Simulation summary

Q: What does PBEsol give for Ti3MoN2 (010) (Imm2, No. 44) (4.1 Å thick)?
A: The E_surf is 2.05 J/m2.

Q: What does optB88-vdW give for W at the Hf position in HfTa2C3 (P-3m1, No. 164) (sublattice concentration 1/4)?
A: The DOS within ~0.4 eV of EF is 0.307 states/eV per atom.

Task: estimate the WC result for YInN2 (001) (I4_1/amd, No. 141) (9.3 Å thick).
Answer: E_vac − E_VBM 3.62 eV

Task: estimate the r2SCAN result for GaAl2Sb2As (100) (Imm2, No. 44) (8.6 Å thick).
Answer: electron affinity χ 4.02 eV

Task: estimate the r2SCAN+D4 result for the (001) surface of orthorhombic InS (Pnnm) (7.9 Å film).
Answer: computed electronic band gap 1.64 eV
When bulk InS (Pnnm) is measured, the band gap is 1.9 eV (single crystal, 300 K, optical measurements).

Q: What does PBEsol give for MnGe (001) (P2_13, No. 198) (7.1 Å thick)?
A: The DOS within ~0.2 eV of EF is 0.703 states/eV per atom, the spin polarisation in the vicinity of the Fermi level is -13.01 % and the maximum atom-resolved spin moment is 3.141 μB.

Task: estimate the SevenNet-l3i5 (machine-learned potential) result for the neutral O self-interstitial in Mg4ZrTiO8 (C2/m, No. 12) (28-atom host supercell, chemical potentials taken from the elemental phases).
Answer: defect formation energy 1.66 eV

Q: What does PET-OMat-S (machine-learned potential) give for Fe6Co4NiPt (C2/m, No. 12)?
A: The bulk elastic modulus is 170 GPa.